Computed values

TeP2O6F2 [P-3, trigonal], nanosheet, 2-layer slab by r2SCAN+D3(BJ) => electron affinity 3.14 eV
Pt7Sb [Fm-3m, cubic] by PBEsol => density of states within about 0.4 eV of the Fermi level 0.989 states/eV per atom
MoPd7 [I4/mmm, tetragonal] by PBEsol => volume 14.6 Å³ per atom
K2NiF4-type distrontium titanate, Cd_Ti, substituted fraction x = 1/5 by HSE06 => calculated widest gap near the Fermi level 2.505 eV, calculated gap between filled and empty levels 0.756 eV, net spin moment of the cell 2 μB, largest spin moment on one atom 0.337 μB [experimental value: undoped Sr2TiO4 (I4/mmm): band gap = 3.5 eV (powder, UV-Vis against BaSO4)]